DFT results

r2SCAN+D3(BJ) run on Au2SO4 (Fddd), sheet, 1 layer finished: cleavage energy = 0.33 J/m^2
rev-vdW-DF2 run on ZrSn2S6 (C2/m, No. 12), free-standing 2D crystal, layer number N = 1 finished: cleavage energy = 0.29 J/m^2
DFT-PBEsol run on SbFeO3 (R3m), neutral Sb vacancy, 30-atom cell, from the pure elements (remark: doubtful) finished: ΔE_f = 4.09 eV
DFT-PBEsol run on Cu2Al3(0001) (P-3m1, No. 164), slab thickness = 10.0 Å finished: average nearest-neighbour interatomic distance = 2.487 Å, separation of the film's two opposite outermost atomic planes = 8.527 Å, minimum interatomic distance = 2.471 Å
DFT-PBE run on Al3In (I4/mmm, No. 139), Ge at the In position, 1 in every 9 substituted (remark: doubtful) finished: DOS within ~0.4 eV of E_F = 0.382 states/eV per atom
DFT (LDA) run on HfPtS4, free-standing 2D crystal finished: electron affinity = 5.05 eV
SevenNet-l3i5 (machine-learned potential) run on CoNiAl2(1 1 0) (P4/mmm, No. 123), slab thickness = 6.0 Å finished: E_surf = 1.61 J/m^2
DFT-PBE run on RuNi2AgAl4 (P4/mmm, No. 123), Li at the Ag position, 1 in every 4 substituted (remark: doubtful: it includes the strain energy of another functional's geometry) finished: substitutional energy = -0.50 eV
HSE03 run on Ga5P3As2(11-20) (R3m, No. 160), slab thickness = 7.9 Å finished: electron affinity = 3.86 eV
rev-vdW-DF2 run on 3R-WS2 (R3m, No. 160), free-standing 2D crystal, layer number N = 1 finished: cleavage energy = 0.37 J/m^2
DFT-PBE run on ZrVSi (P4/nmm, No. 129) finished: a-axis length = 3.687 Å, cell parameter along the c axis = 7.237 Å, calculated density = 5.748 g/cm3, average nearest-neighbour interatomic distance = 2.617 Å, minimum interatomic distance = 2.559 Å [experimental value: a = 3.695, c = 7.212 Å (diffraction)]
DFT-r2SCAN run on Cr2SbTe (P-6m2), (11-20) surface, 6.0 Å film finished: electron work function = 4.49 eV
WC run on HfO2 (Pca21), (010) surface, 15.0 Å film (remark: doubtful: it includes the strain energy of another functional's geometry) finished: E_surf = 2.02 J/m^2
DFT-HSE06 run on ScAlN2 (R-3m), (11-20) surface, 7.6 Å film finished: electron affinity = 2.73 eV
DFT-PBE run on CdZnTe2 (R3m, No. 160), Sb at the Cd position, 1 in every 7 substituted finished: calculated largest E_g near the Fermi energy = 0.681 eV, calculated occupied-unoccupied gap = 0.000 eV
DFT (LDA) run on SbI3Cl3F5 (P1, No. 1) finished: hole effective mass (harmonic mean over directions) = 4.473 m₀